First-principles data

We ran PBE on the TiNbRu2 (110) surface (#123) (6.5 Å film) and found that its work function is 4.6 eV.

We ran PBE on the HfZrN2 (110) surface (#123) (9.1 Å film) and found that its work function is 2.2 eV.

We ran r2SCAN+rVV10 on the (110) facet of RhO2 (rhodium(IV) oxide) (#136) (6.3 Å film) and found that its work function is 6.7 eV.

We ran PBEsol on the TiMoN2 (10-10) surface (#164) (4.9 Å film) and found that its work function is 4.4 eV.

When a sheet of Nb2CS2 is calculated with LDA, the work function is 5.9 eV.

We ran r²SCAN on Sb substituting for Se (site 3 of 5) in a sheet of Sn3SSe5 (1 in 15) (remark: doubtful) and found that its work function is 5.5 eV.

When the (11-20) surface of Si2CGe (R3m) (6.7 Å film) is calculated with PBEsol, the work function is 4.5 eV.

When a (010) thin film of TaMo (about 14 Å thick ({110} on the underlying cubic axes), with W for the outermost Ta) is calculated with PBEsol, the work function is 4.7 eV.

We ran r²SCAN on the MnFe6 (100) surface (#12) (8.7 Å film) and found that its work function is 4.2 eV.

When Be (P63/mmc) is measured, the work function is 4.98 eV. We ran r²SCAN on the (11-20) facet of Be (beryllium) (#194) (3.4 Å film) and found that its work function is 4.5 eV.

When C (P63/mmc) is measured, the work function is 4.8 eV (film, 7 layers, Kelvin probe force microscopy in ultra-high vacuum). When a two-dimensional (2D) nanosheet of graphite (carbon) (#194) (1 layer) is calculated with r²SCAN (remark: doubtful), the work function is 4.3 eV.

Measurements on TaN (phase not stated) find a work function of 4.3 eV (film, approximate, gate metal). When the ε-tantalum(III) nitride (10-10) surface (#189) (16.5 Å film) is calculated with PBEsol, the work function is 4.4 eV.